According to rVV10, a 2D form of Bi2 Ge1 Se1 Te3 (bilayer, 0° twist, Se atop Bi) has a lattice parameter along the a axis of 4.324 Å, a mean distance to the closest neighbouring atom of 3.017 Å, an out-of-plane distance between the outermost atoms of 25.79 Å and a center-to-center interlayer distance of 14.42 Å.

At the rev-vdW-DF2 level, a 2D form of B2 C1 Te1 (parallel-stacked bilayer, B on top of B) shows a lattice parameter along the a axis of 3.071 Å, a mean distance to the closest neighbouring atom of 1.801 Å, an out-of-plane distance between the outermost atoms of 9.176 Å and a center-to-center interlayer distance of 6.061 Å.

At the rev-vdW-DF2 level, a 2D form of Bi1 Ge1 Sb1 Se4 (180°-twisted bilayer, Se-on-Bi stacking) shows a lattice parameter along the a axis of 4.039 Å, a mean distance to the closest neighbouring atom of 2.807 Å, an out-of-plane distance between the outermost atoms of 23.91 Å and a center-to-center interlayer distance of 13.34 Å.

According to rev-vdW-DF2, a sheet of CdSiSeTe2 (two layers, turned 180°, Te over Te) has a lattice parameter along the a axis of 3.817 Å, a mean distance to the closest neighbouring atom of 2.779 Å, an out-of-plane distance between the outermost atoms of 17.82 Å and a center-to-center interlayer distance of 10.92 Å.

According to PBE, EuCd2As2 in P-3m1 has a lattice parameter along the a axis of 4.508 Å, a unit-cell edge length c of 7.253 Å, a crystal density of 6.850 g/cm3, a mean distance to the closest neighbouring atom of 2.829 Å and an avg. distance from As to its 7 NNs of 2.932 Å. Measurements on it find a = 4.44, c = 7.328 Å (trigonal CaAl2Si2-type, powder XRD).

At the r²SCAN level, Zn6SSe5 in Cm shows a lattice parameter along the a axis of 20.61 Å, a b lattice parameter of 3.965 Å, a unit-cell edge length c of 6.518 Å, a crystal density of 5.106 g/cm3, a mean distance to the closest neighbouring atom of 2.413 Å and a β (conventional cell) of 90.02 degrees.

According to PBEsol, trigonal C1 Ge1 Si1 Sn1 in P3m1 has a lattice parameter along the a axis of 3.705 Å, a unit-cell edge length c of 6.173 Å, a crystal density of 5.237 g/cm3, a mean distance to the closest neighbouring atom of 2.100 Å and a nearest-neighbor distance averaged over Si atoms of 1.906 Å.

At the LDA level, A15 Mo₃Ge shows a lattice parameter along the a axis of 4.884 Å, a crystal density of 10.27 g/cm3, a mean distance to the closest neighbouring atom of 2.514 Å and an avg. distance from Ge to its 12 NNs of 2.730 Å. In the lab, it shows a = 4.933 Å (polycrystal) and a density of 9.7 g/cm³ (cubic).

At the PBE+D3(BJ) level, a 2D form of Ce2 I2 Te1 (bilayer, 0° twist, I atop Te) shows a lattice parameter along the a axis of 4.350 Å, a mean distance to the closest neighbouring atom of 3.146 Å, an out-of-plane distance between the outermost atoms of 18.59 Å and a center-to-center interlayer distance of 10.92 Å.

At the PBE+D3(BJ) level, a 2D form of S2 Ta1 (parallel-stacked bilayer, S on top of S) shows a lattice parameter along the a axis of 3.307 Å, a mean distance to the closest neighbouring atom of 2.470 Å, an out-of-plane distance between the outermost atoms of 9.626 Å and a center-to-center interlayer distance of 6.482 Å.

According to r²SCAN, Ba2Bi in I4/mmm has a lattice parameter along the a axis of 5.314 Å, a unit-cell edge length c of 19.26 Å, a crystal density of 5.905 g/cm3, a mean distance to the closest neighbouring atom of 3.626 Å and an avg. distance from Bi to its 9 NNs of 3.761 Å.

At the r²SCAN level, WC-type NbN shows a lattice parameter along the a axis of 2.953 Å, a unit-cell edge length c of 2.876 Å, a crystal density of 8.174 g/cm3, a mean distance to the closest neighbouring atom of 2.230 Å and an avg. distance from N to its 6 NNs of 2.230 Å. As measured, it has a = 2.95, c = 2.772 Å (WC type, N-deficient, NbN0.80-NbN0.90). As measured, NbN (δ, cubic, B1 (rock-salt), Fm-3m) has a density of 8.47 g/cm³ (calculated from X-ray lattice constants).

According to PBE+D3(BJ), a 2D form of Ga2 S1 Se1 (bilayer, one layer rotated by 180°, S at the hollow site) has a lattice parameter along the a axis of 3.693 Å, a mean distance to the closest neighbouring atom of 2.420 Å, an out-of-plane distance between the outermost atoms of 12.57 Å and a center-to-center interlayer distance of 7.826 Å.

According to PBE+D3(BJ), a 2D form of Te2 Ti1 has a lattice parameter along the a axis of 3.667 Å, a mean distance to the closest neighbouring atom of 2.757 Å and an out-of-plane distance between the outermost atoms of 3.533 Å.

According to PBE+D3(BJ), a 2D form of Ga1 In1 Se2 (bilayer, 0° twist, Se atop Ga) has a lattice parameter along the a axis of 3.900 Å, a mean distance to the closest neighbouring atom of 2.574 Å, an out-of-plane distance between the outermost atoms of 13.28 Å and a center-to-center interlayer distance of 8.159 Å.

According to PBEsol, BiRuO3 in R3c has a lattice parameter along the a axis of 5.735 Å, a unit-cell edge length c of 12.41 Å, a crystal density of 10.09 g/cm3, a mean distance to the closest neighbouring atom of 2.098 Å and an avg. distance from Ru to its 6 NNs of 2.043 Å.